Q: What does PBEsol give for NaErO2 (space group R-3m)?
A: The lattice parameter a is 3.363 Å and the c-axis lattice parameter is 16.43 Å.
Experiment gives it a = 3.384, c = 16.595 Å (diffraction).

Q: What does r2SCAN+D3(BJ) give for an isolated sheet of monoclinic HfZrS2Se2 (space group P21/m) (4 layers)?
A: The energy of cleavage is 0.35 J m-2.

Task: estimate the GAM result for orthorhombic Ba2Si3 (space group Cmcm) (remark: doubtful: it includes the strain energy of another functional's geometry).
Answer: heat of formation -0.09 eV atom⁻¹

Q: What does r²SCAN give for Ag8Ga2Sb (space group C2/m) (remark: doubtful: the k-mesh, or the interpolation on it, may be too coarse)?
A: The average DOS within approximately ±0.4 eV of the Fermi level is 0.293 states/eV per atom.

Q: What does r²SCAN give for Co3Ag (space group Pmmn)?
A: The lattice parameter a is 4.162 Å, the unit-cell edge length b is 5.203 Å, the c-axis lattice parameter is 4.649 Å, the ρ_calc is 9.392 g/cm³, the average nearest-neighbor distance ⟨dNN⟩ is 2.459 Å and the mean separation ⟨d⟩ between silver and its 12 closest neighbors is 2.652 Å.

Task: estimate the r²SCAN result for orthorhombic CaLa2Ni2(100) (space group Cmmm) (8.3 Å film).
Answer: average nearest-neighbor distance ⟨dNN⟩ 2.649 Å, height difference between the highest and lowest nuclei in the film 6.873 Å and minimum atomic pair distance r_min 2.366 Å

Task: estimate the r²SCAN result for the (010) facet of monoclinic ZnWO4 (zinc tungstate) (space group P21/c) (4.7 Å film) (remark: doubtful: the cells may differ in a second way, such as a distortion that only some of them made, so their differences needn't come from the stated change).
Answer: computed band gap 3.33 eV

Task: estimate the HSEsol result for monoclinic SrBeF4 (strontium fluoroberyllate) (space group P21/c).
Answer: computed largest energy gap near the Fermi level 9.745 eV and computed HOMO-LUMO gap 9.745 eV

Task: estimate the rSCAN result for monoclinic Cu4SnSiS6 (space group Cm) (remark: doubtful: it includes the strain energy of another functional's geometry).
Answer: heat of formation -0.49 eV atom⁻¹

Task: estimate the HSE06+D3(BJ) result for an isolated sheet of rhombohedral Cu2MoCl6 (space group R3) (2 layers) (remark: doubtful).
Answer: ionization energy 6.76 eV

Q: What does PET-MAD-S 1.6 (machine-learned potential) give for a neutral Sn vacancy in RuZnSn4 (space group I4/mcm) (24-atom cell, from the pure elements)?
A: The formation energy is 0.58 eV.

Task: estimate the r²SCAN result for monoclinic K2AgAuS2(010) (space group C2/m) (12.6 Å film).
Answer: ionization energy 4.78 eV

Q: What does r²SCAN give for tetragonal PtNi2Cu5(100) (space group I4/mmm) (5.4 Å film)?
A: The magnetization M is 0.13 Bohr magnetons per atom.

Task: estimate the SevenNet-0 (machine-learned potential) result for Zn-site Ga in tetragonal Cu2ZnO4 (space group I41/amd) (1 in 4) (remark: not the ground state).
Answer: energy of substitution -1.53 eV

Task: estimate the PET-OMAD-S (machine-learned potential) result for the (010) surface of Y6Rh5Cu (space group Cmmm) (21.5 Å film).
Answer: E_surf 1.22 J m-2

Q: What does PBEsol+D3(BJ)+SOC give for tetragonal Ti2Ga5(100) (space group P4/mbm) (9.0 Å film)?
A: The computed band gap is 0.00 eV.

Task: estimate the r²SCAN result for a neutral Pt vacancy in orthorhombic YRhPt (space group Imma) (36-atom cell).
Answer: average nearest-neighbor outward relaxation at the defect site -0.078 Å and maximum displacement of a host atom from its unrelaxed position 0.105 Å

Task: estimate the PBEsol result for CdZn4SeS3Te (space group C2).
Answer: heat of formation -0.63 eV atom⁻¹

Task: estimate the HSE06 result for a neutral La vacancy (next to 5 Ge and 2 Pd) in orthorhombic La3PdGe3 (space group Imm2) (35-atom cell).
Answer: average DOS within approximately ±0.4 eV of the Fermi level 0.511 states/eV per atom

Q: What does LDA give for tetragonal RbMnP (space group P4/nmm) (remark: doubtful: the run may have ended in a false, metastable or unconverged electronic or spin state)?
A: The average DOS within approximately ±0.4 eV of the Fermi level is 0.782 states/eV per atom, the spin polarization near EF is -44.55 % and the largest atomic spin magnetic moment is 1.892 μB.
In experiments on RbMnP (P4/nmm), the ordered moment is 3.87 μB (powder, for Mn, 12.5 K, neutron diffraction).

Q: What does EAM (force field) give for the (001) surface of Ni2Cu (space group C2/c) (8.1 Å film)?
A: The E_surf is 1.63 J m-2.

Q: What does r2SCAN+SOC give for monoclinic BaCaZn(010) (space group C2/m) (8.8 Å film)?
A: The electron work function is 2.47 eV.

Task: estimate the PBEsol result for Pd-site Au (site 2 of 4) in tetragonal Fe2Pd9Bi (space group P4/mmm) (1 in 18).
Answer: lattice parameter a 3.923 Å, c-axis lattice parameter 11.75 Å, ⟨d⟩ from the doped site to its 12 NNs 2.754 Å and atomic volume change ΔΩ/Ω0 0.702 %

Q: What does AM05 give for tetragonal Sc2HfGe2(100) (space group P4/mbm) (14.2 Å film)?
A: The electron work function is 3.04 eV.

Task: estimate the HSE06 result for neutral antisite Sn on the Ti sublattice (11-fold site) in trigonal Ti6GaSn2 (space group P31m) (27-atom cell, from the pure elements) (remark: doubtful: it includes the strain energy of another functional's geometry).
Answer: formation energy 1.67 eV

Q: What does PBEsol+D3(BJ) give for monoclinic CsAuSe3(001) (space group C2/c) (14.1 Å film)?
A: The conduction band minimum below the vacuum level is 3.39 eV.

Task: estimate the LDA result for orthorhombic Zr2TiPt2NiGe3 (space group Imm2) (remark: doubtful: it includes the strain energy of another functional's geometry).
Answer: enthalpy of mixing ΔH_mix from the Imm2 end members Ti3Pt2NiGe3 and Zr3Pt2NiGe3 14.83 meV atom⁻¹

Q: What does r2SCAN-L give for cubic Ti6PdSb (space group Pm-3)?
A: The average DOS within approximately ±0.4 eV of the Fermi level is 1.163 states/eV per atom.

Q: What does mBEEF give for orthorhombic SrCa2Ir(001) (space group Cmcm) (4.6 Å film) (remark: doubtful: it includes the strain energy of another functional's geometry)?
A: The E_surf is 0.49 J m-2.

Task: estimate the HSE06 result for the (100) surface of NbWMo4 (space group Cmm2) (4.7 Å film).
Answer: computed band gap 0.00 eV

Q: What does r²SCAN give for NbV5Fe2 (space group I4/mmm) (remark: doubtful: it includes the strain energy of another functional's geometry)?
A: The enthalpy of mixing ΔH_mix from the P4/mmm end members Nb3Fe and V3Fe is 82.02 meV atom⁻¹.

Q: What does PBEsol give for monoclinic Ti4TaMn(010) (space group C2/m) (4.4 Å film)?
A: The electron work function is 4.25 eV.